1. Zr2GaSb3 (P-4m2): PBEsol bulk modulus 102 GPa
2. monoclinic tantalum trisulfide: r²SCAN+rVV10 energy of formation -0.96 eV per atom
3. Cu6Zn3Si (P2_1/m): r2SCAN computed band gap 0.00 eV
4. Cs2TaNiSe4 (C2/c): HSE06 computed least direct gap 2.44 eV, computed band gap with spin-orbit coupling 2.43 eV
5. BaMg2P2 (10-12) surface (P-3m1): r²SCAN+rVV10 surface energy 0.85 J/m²
6. LiScTe2 (P-3m1): TASK computed excess of the least direct gap over the band gap in TASK 0.66 eV
7. Ca2Zn7 (R-3m), (10-14) surface: r2SCAN surface energy 1.01 J/m²
8. SrCu2Sb2 (110) surface (P4/nmm): r²SCAN+rVV10 surface energy 0.81 J/m²
9. GdBO3 (C2/c), (31-1) surface: r2SCAN surface energy 0.88 J/m²
10. pyrochlore lanthanum stannate: r²SCAN+rVV10 volume 13.9 Å³ per atom
11. TlLuTe2 (R-3m): r2SCAN bulk modulus 35 GPa
12. SrV3O6 (Immm): HSE06 computed band gap 1.19 eV
13. Ca2ZnO3 (C2/c): HSE06 computed least direct gap 4.30 eV
14. ZnAl4As4Se (R3m): r²SCAN+rVV10, without spin-orbit coupling, over all directions mean electron mass 0.36 electron masses
15. Pt5CdAs (P4/mmm), (001) surface: r2SCAN surface energy 1.16 J/m²
16. SrP (P-62m): r2SCAN net moment 0.00 μB per atom
17. FeNi2 (I41/amd): r2SCAN net moment 1.48 μB per atom [experiment: FeNi2 (alloy, Fm-3m): saturation moment per atom = 1.444 μB (2 K, SQUID)]
18. bismuth copper oxytelluride (P4/nmm): r2SCAN bulk modulus 75 GPa
19. α-strontium (110) surface: r2SCAN work function 2.63 eV [experiment: Sr (fcc, Fm-3m): work function = 2.59 eV]
20. ammonium tetrafluorogallate (I4/mcm): DD-r²SCANH with spin-orbit coupling excess of the least direct gap over the band gap by DD-r2SCANH 0.00 eV
21. HfBeB (P63/mmc): r2SCAN volume 11.2 Å³ per atom
22. LiSiF5 (001) surface (C2/c): r²SCAN+rVV10 surface energy 0.25 J/m²
23. Er2PdGa3 (20-1) surface (Cm): r2SCAN (remark: on the first side of (20−1), next to Er, Ga and Pd) barrier to splitting adsorbed N2 in r2SCAN 0.78 eV, barrier to splitting gaseous N2 in r2SCAN 0.17 eV, energy of N2's fragments side by side in r2SCAN -1.75 eV, transition-state energy for splitting N2 in r2SCAN 0.17 eV
24. magnesium niobate (311) surface (Pbcn): r²SCAN+rVV10 surface energy 1.29 J/m²